* FeTaSi (Pnma): DFT-r2SCAN site magnetic moment (max.) 2.17 μB, saturation magnetization 0.00 T, spin polarization ratio at the Fermi energy (absolute value) 0.00 %, energy change from FM to the most stable non-FM ordering -80 meV per magnetic atom
* PtIn7As8S32 (C2): r2SCAN+rVV10 (remark: the magnetic order is undecided) site magnetic moment (max.) 0.31 μB, saturation magnetization 0.01 T, energy change from FM to the most stable non-FM ordering 0.0 meV per magnetic atom
* Co6FeSi3 (P2_1/m): DFT-r2SCAN site magnetic moment (max.) 3.14 μB, saturation magnetization 1.10 T, spin polarization ratio at the Fermi energy (absolute value) 49 %, energy change from FM to the most stable non-FM ordering 38 meV per magnetic atom
* MnAsO4 (P21/c): r2SCAN+U site magnetic moment (max.) 3.32 μB, saturation magnetization 0.65 T, energy change from FM to the most stable non-FM ordering 3 meV per magnetic atom
* Be3Co (I4/mmm): DFT-r2SCAN site magnetic moment (max.) 1.07 μB, saturation magnetization 0.35 T, spin polarization ratio at the Fermi energy (absolute value) 99 %, energy change from FM to the most stable non-FM ordering 13 meV per magnetic atom
* FeMg14SrSi8O32 (P-1): r2SCAN+U (remark: the magnetic order is undecided) site magnetic moment (max.) 3.50 μB, saturation magnetization 0.08 T, energy change from FM to the most stable non-FM ordering 0.0 meV per magnetic atom
* Ni2TiO4 (nickel orthotitanate) (Fd-3m): DFT-r2SCAN (remark: the magnetic order is undecided) site magnetic moment (max.) 1.63 μB, saturation magnetization 0.65 T, energy change from FM to the most stable non-FM ordering 0.0 meV per magnetic atom
* Gd2NCl2 (P-3m1): r2SCAN+rVV10 (remark: the magnetic order is undecided) site magnetic moment (max.) 7.00 μB, saturation magnetization 1.60 T, spin polarization ratio at the Fermi energy (absolute value) 13 %, energy change from FM to the most stable non-FM ordering 0.0 meV per magnetic atom
* NaNi2O4 (P2/m): r2SCAN+U (remark: the magnetic order is undecided) site magnetic moment (max.) 0.97 μB, saturation magnetization 0.15 T, energy change from FM to the most stable non-FM ordering 0.2 meV per magnetic atom
* Be2Mn (P6_3/mmc): DFT-r2SCAN site magnetic moment (max.) 3.08 μB, saturation magnetization 0.00 T, spin polarization ratio at the Fermi energy (absolute value) 0.00 %, energy change from FM to the most stable non-FM ordering -226 meV per magnetic atom
* SrFe2(P2O7)2 (P-1): r2SCAN+U+rVV10 site magnetic moment (max.) 4.06 μB, saturation magnetization 0.00 T, energy change from FM to the most stable non-FM ordering -14 meV per magnetic atom
* L21 AlNbCo2: DFT-r2SCAN site magnetic moment (max.) 1.20 μB, saturation magnetization 0.45 T, spin polarization ratio at the Fermi energy (absolute value) 100 %, energy change from FM to the most stable non-FM ordering 125 meV per magnetic atom; vs expt.: ordered moment 0.67 μB (for Co), saturation moment per atom 0.338 μB (L2_1)